{"formula": "TaFeNi2", "sg": "No. 139", "xc": "r²SCAN", "net moment [μB per atom]": 0.57}
{"formula": "Mo2BSn", "sg": "No. 194", "xc": "HSE06", "density of states within about 0.2 eV of the Fermi level [states/eV per atom]": 0.469}
{"formula": "Au3In", "sg": "No. 221", "xc": "SG4", "lowest optical phonon at the zone centre (negative if imaginary) [cm⁻¹]": 59.07}
{"formula": "Hf2AlSi2", "sg": "No. 12", "xc": "r2SCAN+SOC", "volume [Å³ per atom]": 16.6}
{"formula": "TaMn2S6", "sg": "C2/m", "xc": "optB86b-vdW", "remark": "doubtful: it includes the strain energy of another functional's geometry", "energy of formation [eV per atom]": -0.88}
{"formula": "W5NbRh2", "sg": "P-4m2", "xc": "HSE06", "remark": "doubtful: it includes the strain energy of another functional's geometry", "energy of formation [eV per atom]": 0.04}
{"formula": "LuTaN2O", "sg": "No. 46", "xc": "PBEsol", "volume [Å³ per atom]": 12.0}
{"formula": "Sb4Se3", "sg": "No. 62", "xc": "PET-OMat-S+D3(BJ) (machine-learned potential)", "remark": "doubtful: it relaxed to a cell whose proportions differ from the given one's by over 8%", "bulk modulus [GPa]": 22}
{"formula": "MnPtNi4", "sg": "No. 65", "case": "+0.75% uniaxial strain along [100]", "xc": "HSE12s", "net moment [μB per atom]": 1.44}
{"formula": "Y2PtCu", "sg": "No. 38", "xc": "r²SCAN", "density of states within about 0.2 eV of the Fermi level [states/eV per atom]": 0.604, "mean Fermi velocity [10⁵ m/s]": 4.389, "Drude plasma energy (mean over directions) [eV]": 4.037, "resistivity times mean free path, ρλ (mean over directions) [10⁻¹⁶ Ω m²]": 16.04}
{"formula": "BaSrCu", "sg": "No. 107", "xc": "LDA", "energy of formation [eV per atom]": 0.04}
{"formula": "Ti2CuAl3", "sg": "No. 166", "xc": "vdW-DF-cx", "density of states within about 0.4 eV of the Fermi level [states/eV per atom]": 0.859, "spin polarisation near the Fermi level [%]": -4.03, "largest spin moment on one atom [μB]": 0.201}
{"formula": "SrMgGa3", "sg": "No. 119", "xc": "PBEsol", "lowest optical phonon at the zone centre (negative if imaginary) [cm⁻¹]": 87.35}
{"formula": "Pb4SSeTe2", "sg": "No. 25", "xc": "PBEsol", "volume [Å³ per atom]": 30.2}
{"formula": "YZnIn2", "sg": "C2/m", "xc": "LDA", "density of states within about 0.4 eV of the Fermi level [states/eV per atom]": 0.373}
{"formula": "ZrPt2S2Te4", "sg": "No. 156", "case": "+2.25% biaxial strain in the (0001) plane, other dimensions held", "xc": "r2SCAN+rVV10", "mean distance to the nearest neighbour [Å]": 2.690, "shortest distance from Zr to its first shell of neighbours [Å]": 2.897, "longest distance from Zr to its first shell of neighbours [Å]": 2.901}
{"formula": "Ti2PtAuIn2", "sg": "No. 187", "xc": "PBEsol", "bulk modulus [GPa]": 145}
{"formula": "Rb3LuBrCl5", "sg": "P1", "xc": "r2SCAN+D3(BJ)-ATM+SOC", "volume [Å³ per atom]": 34.3}
{"formula": "Ga5As4Sb", "sg": "No. 119", "xc": "GFN1-xTB (tight binding)", "elastic constant C44 [GPa]": 32.30, "Poisson's ratio (Hill average)": 0.299, "Vickers hardness (empirical estimate) [GPa]": 3.941, "longitudinal speed of sound in a polycrystal [km/s]": 4.221, "transverse speed of sound in a polycrystal [km/s]": 2.261, "elastic Debye temperature [K]": 256.9}
{"formula": "In2Al3As3P2", "sg": "No. 160", "case": "at 1.5 GPa", "xc": "MS-B86bl", "calculated band gap [eV]": 1.73}
{"formula": "Cs2HfSe3", "sg": "No. 63", "xc": "MACE-MPA-0+D3(BJ) (machine-learned potential)", "lowest optical phonon at the zone centre (negative if imaginary) [cm⁻¹]": 27.71}
{"formula": "lithium niobite", "sg": "No. 194", "case": "+1.6% biaxial strain in the (11-20) plane", "lab value": "unstrained LiNbO2 (P63/mmc): volume = 9.66 Å³/atom (diffraction)", "xc": "PBEsol", "volume [Å³ per atom]": 9.7}
{"formula": "W3Ge5As", "sg": "No. 5", "xc": "r²SCAN", "density [g/cm³]": 11.95, "mean distance to the nearest neighbour [Å]": 2.647, "lattice constant a [Å]": 4.823, "lattice constant b [Å]": 8.347, "lattice constant c [Å]": 6.833, "β of the conventional cell [°]": 90.81}
{"formula": "germanium disulfide", "sg": "No. 122", "case": "-1.2% biaxial strain in the (110) plane", "lab value": "unstrained GeS2 (I-42d): volume = 22.88 Å³/atom (diffraction)", "xc": "HSE06", "volume [Å³ per atom]": 24.4}